[WC] Mn2SiO4 (Fd-3m, No. 227) (remark: not the ground state): largest spin moment on one atom = 4.228 μB [measured: Mn2SiO4 (tephroite, Pnma): ordered moment 2.56 μB (single crystal, for Mn, 20 K, M1 site, antiferromagnetic component, in applied magnetic field, polarized neutron diffraction)]
[LDA] MoNiSr2O6 (Fm-3m, No. 225): largest spin moment on one atom = 1.523 μB [measured: MoNiSr2O6 (I4/m): ordered moment 1.88 μB (for Ni, 20 K, neutron powder diffraction)]
[PBE] Ni6Co7W13 (R-3m, No. 166): largest spin moment on one atom = 0.950 μB
[PBE] FeBi2LaO6 (R3, No. 146): largest spin moment on one atom = 3.728 μB
[HSE06] RuTiCa2O6 (I4/m, No. 87), on the lattice of Sr2TiRuO6: largest spin moment on one atom = 1.198 μB
[PBEsol] NiMgClBr3, two-dimensional crystal: largest spin moment on one atom = 1.362 μB
[r2SCAN] FeRbCs2O3 (P2_13, No. 198): largest spin moment on one atom = 3.830 μB
[PBE] CrScSi3 (Cmmm, No. 65): largest spin moment on one atom = 1.080 μB
[PBEsol] FeRbCl4 (P4/mmm, No. 123) (remark: doubtful): largest spin moment on one atom = 3.567 μB
[PBE+U] Ca3LuNiO6 (R-3c): largest spin moment on one atom = 1.440 μB
[r2SCAN] NiMnNa14O9 (P3, No. 143): largest spin moment on one atom = 4.380 μB
[PBE] Ni2CoTeO6 (R3, No. 146): largest spin moment on one atom = 2.548 μB
[r2SCAN] Co3Cr4O6F6 (I-43m): largest spin moment on one atom = 3.020 μB
[PBE+U] Co3TeO6 (P-1, No. 2): largest spin moment on one atom = 2.720 μB [measured: Co3TeO6 (R3): ordered moment 2.87 μB (for Co, 1.5 K, neutron powder diffraction)]
[r2SCAN] BaSr3Ni4F16 (Cm): largest spin moment on one atom = 1.760 μB
[PBEsol] NdLaNa2O4 (I-4m2, No. 119), +2% uniaxial strain along [110] (remark: doubtful: the cells may be in different spin or electronic states, so their differences needn't come from the stated change): largest spin moment on one atom = 2.832 μB, energy relative to the unstrained cell = -33.01 meV/atom
[r2SCAN] Pb2NiF6 (Cmce): largest spin moment on one atom = 1.760 μB
[PBEsol] NiBaF4 (Cmc2_1, No. 36), +1.5% uniaxial strain along [100], other dimensions held: largest spin moment on one atom = 1.683 μB, energy relative to the unstrained cell = 0.981 meV/atom, uniaxial stress, positive in tension = 2.144 GPa [measured: unstrained NiBaF4 (Cmc21): ordered moment 1.96 μB (for Ni, 4.2 K, powder neutron diffraction)]
[r2SCAN] Fe3CrAg4O8 (C2/m, No. 12): largest spin moment on one atom = 4.080 μB
[PBE] VMn3Al2 (R-3c): largest spin moment on one atom = 1.670 μB
[PBE+U] Fe6Sr4SbO12 (Fmm2, No. 42): largest spin moment on one atom = 4.200 μB
[PBE+U] CsNa2CoF5 (P4/mbm): largest spin moment on one atom = 2.730 μB
[PBE] Mn3CdSe4 (P3m1, No. 156): largest spin moment on one atom = 4.290 μB
[r2SCAN] V2Tl4O7 (P-3m1, No. 164): largest spin moment on one atom = 0.000 μB